When NbTiO4 (I-4m2) is calculated with SCAN, the electronic DOS in a window of about ±0.2 eV centered on the Fermi energy is 0.426 states/eV per atom, the spin polarisation in the vicinity of the Fermi level is 77.65 % and the largest local spin magnetic moment μ_spin is 0.497 Bohr magnetons.

We ran DFT (r2SCAN) on InMnRh2 (P4/mmm) (spins parallel) and found that its cell volume per atom is 15.4 Å³ per atom.

We ran DFT (r2SCAN) on Ag3Ca3SbP2 (P-6) (on the lattice of Ca3Ag3AsP2) and found that its mean distance to the closest neighbouring atom is 2.765 Å and its mean distance between the antimony site and the 9 closest atoms is 2.985 Å.

We ran r²SCAN+D3(BJ) on Ta2HfS2Se4 (P3m1) (at 2 GPa) and found that its unit cell dimension a is 3.443 Å, its c lattice constant is 19.02 Å, its crystallographic density D_x is 7.826 g/cm³, its mean distance to the closest neighbouring atom is 2.568 Å, its distance from hafnium to the closest atom in its first coordination shell is 2.527 Å and its longest Hf bond length in the first coordination shell is 2.530 Å.

When Ti5Pt6W (Cmmm) is calculated with r²SCAN-L, the electronic DOS in a window of about ±0.4 eV centered on the Fermi energy is 0.831 states/eV per atom.

When SnInCo (P4mm) (at 4 GPa) is calculated with DFT (PBEsol), the cell volume per atom is 17.6 Å³ per atom.

When Au2CdBaAs2 (P-3m1) is calculated with AM05, the cell volume per atom is 22.7 Å³ per atom.

We ran DFT (PBEsol) on AgEu (Pnma) and found that its cell volume per atom is 27.1 Å³ per atom. As measured, it has a volume of 29.95 Å³/atom (diffraction).

When C5H5BrNO4Re (P-1) is calculated with HSE06+D3(BJ), the theoretical smallest direct gap is 4.207 eV.

We ran SevenNet-l3i5 (machine-learned potential) on Co7Mn (P4/mmm) and found that its elastic-constant Debye temperature T_D is 468.7 K.

When Pt2MoCrTi4 (P4/mmm) is calculated with PET-OMat-S (machine-learned potential) (remark: without LO-TO splitting), the highest optical phonon frequency at Γ is 305 cm⁻¹.

When TiP-type HfAs (P63/mmc) (+2% biaxial strain in the (0001) plane) is calculated with mBEEF, the electronic DOS in a window of about ±0.2 eV centered on the Fermi energy is 0.316 states/eV per atom.